Computed values

[DFT-r2SCAN] Cd2BiSbAs2O10 (space group P1, no. 1): photon energy at which the absorption coefficient reaches 10 μm⁻¹ = 4.216 eV, R(589 nm) = 12.76 %, RI at 589 nm = 2.111, optical extinction coefficient at a wavelength of 589 nm = 0.000, RI at 193 nm = 2.073, optical extinction coefficient at a wavelength of 193 nm = 1.061
[rev-vdW-DF2] tungsten tin sulfide (WSnS4) (space group C2/m, no. 12), two-dimensional (2D) nanosheet, number of layers: 1: near-Fermi-level density of states (DOS, window half-width ≈ 0.2 eV) = 0.334 states/eV per atom
[DFT-r2SCAN] IrIn3 intermetallic (space group Pnma, no. 62), (100) facet, thickness t = 11.2 Å: mean NN distance = 2.718 Å, distance between the top and bottom atomic planes of the slab = 10.67 Å, shortest interatomic distance = 2.665 Å
[HSE12s] CaIrO3-type magnesium metagermanate, In-for-Ge substitution, x_In = 25% (remark: doubtful: the run may have ended in a false, metastable or unconverged electronic or spin state): computed maximum bandgap in the neighbourhood of the Fermi energy = 3.539 eV, computed E_LUMO − E_HOMO = 0.000 eV [lab value: undoped MgGeO3 (Pbca): optical gap = 5.68 eV (polycrystal, 295 K, diffuse reflectance)]
[DFT-r2SCAN] hafnium tin oxide (HfSnO4) (space group Cmmm, no. 65): average volume per atom = 12.4 Å3/atom
[DFT-HSE06] sodium gold titanium telluride (NaAu3TiTe4) (space group P-43m, no. 215), Se-for-Te substitution, x_Se = 25%: cell parameter a = 6.396 Å, mean distance between the dopant and its 5 nearest neighbours = 2.630 Å, ΔV/V (per-atom volumes) = -4.936 %
[DFT-r2SCAN] TaPt2Se3Te3 (space group Cm, no. 8), (010) facet, thickness t = 7.7 Å: conduction band minimum below the vacuum level = 4.99 eV
[SOGGA] AsP, Ge-for-As substitution in a sheet, x_Ge = 25% (remark: doubtful): cell spin magnetic moment = 0.440 μ_B, highest spin moment of any atom = 0.106 μ_B
[DFT-r2SCAN] ordered In0.4Ga0.6P (space group C2, no. 5), Cd-for-Ga substitution (site 2 of 2), x_Cd = 11.1%: cell parameter a = 12.69 Å, lattice parameter b = 5.638 Å, length of lattice vector c = 8.969 Å, mean distance between the dopant and its 4 nearest neighbours = 2.528 Å, ΔV/V (per-atom volumes) = 1.443 %
[DFT-r2SCAN] Y3Pt2PdIn2Sn (space group Amm2, no. 38): E_form = -1.11 eV atom⁻¹
[HSEsol] CdZn4SeTe4 (space group Imm2), (100) surface, 6.4 Å film: valence band maximum below the vacuum level = 5.89 eV
[DFT-HSE06] yttrium bismuth oxide (Y3BiO7) (space group P-1, no. 2), Ge-for-Bi substitution (site 2 of 2), sublattice concentration 1/4: cell parameter a = 6.470 Å, lattice parameter b = 6.401 Å, length of lattice vector c = 7.554 Å, mean distance between the dopant and its 6 nearest neighbours = 1.906 Å, ΔV/V (per-atom volumes) = -2.193 %